## NbCaLi<sub>3</sub>O<sub>5</sub> (P1)
DFT-HSE06 results
computed E<sub>g</sub>^dir: 5.24 eV
density: 3.50 g/cm³

## dolomite-type BaTiB<sub>2</sub>O<sub>6</sub> (R-3)
DFT-HSE06 results
computed E<sub>g</sub>^dir: 4.37 eV
density: 4.16 g/cm³
E<sub>compound</sub> − E<sub>competing</sub> phases: 1 meV/atom

## KNa(NO2)2 (P-1)
DFT-PBEsol results
computed E<sub>g</sub>^dir: 2.37 eV

## TiAgF<sub>5</sub> (Immm)
DFT-HSE06 results
computed E<sub>g</sub>^dir: 3.45 eV

## MoTe<sub>2</sub>O<sub>7</sub> (Pmn2<sub>1</sub>)
r2SCAN+rVV10 results
computed E<sub>g</sub>^dir: 3.20 eV

## delafossite AlCuO<sub>2</sub> (R-3m)
DFT-HSE06 results
computed E<sub>g</sub>^dir: 3.98 eV

## SnAlNaSe<sub>4</sub> (I-4)
DFT-HSE06 results
computed E<sub>g</sub>^dir: 3.19 eV
computed band-gap energy (incl. SOC): 3.06 eV

## CuAgS (Cmme)
DFT-HSE06 results
computed E<sub>g</sub>^dir: 1.84 eV
expt.: CuAgS (room-temperature orthorhombic (beta), Cmc21): band gap 1.25 eV (powder, 300 K, diffuse reflectance)

## Ga2S3 (Pmmn)
DFT-HSE06 results
computed E<sub>g</sub>^dir: 2.93 eV
expt.: Ga2S3 (Cc): band gap 3.2 eV

## TiCu<sub>3</sub>NaSe<sub>4</sub> (P-43m)
DFT-HSE06 results
computed E<sub>g</sub>^dir: 2.80 eV
density: 4.65 g/cm³
E<sub>compound</sub> − E<sub>competing</sub> phases: -20 meV/atom

## SnCaBa (Pnma)
DFT-HSE06 results
computed E<sub>g</sub>^dir: 0.69 eV

## BiErO<sub>3</sub> (R3c)
DFT-HSE06 results
remark: 4f levels left out
computed E<sub>g</sub>^dir: 4.49 eV

## FrH (Fm-3m)
DFT-HSE06 results
computed E<sub>g</sub>^dir: 2.75 eV

## Na3O(CN) (P4mm)
HSE06+D3 results
computed E<sub>g</sub>^dir: 4.36 eV
density: 2.11 g/cm³
E<sub>compound</sub> − E<sub>competing</sub> phases: 151 meV/atom

## AcBN<sub>2</sub> (Cmc2<sub>1</sub>)
DFT-HSE06 results
computed E<sub>g</sub>^dir: 3.28 eV

## CaOHF (P2<sub>1</sub>3)
PBE0 results
computed E<sub>g</sub>^dir: 8.10 eV
density: 2.72 g/cm³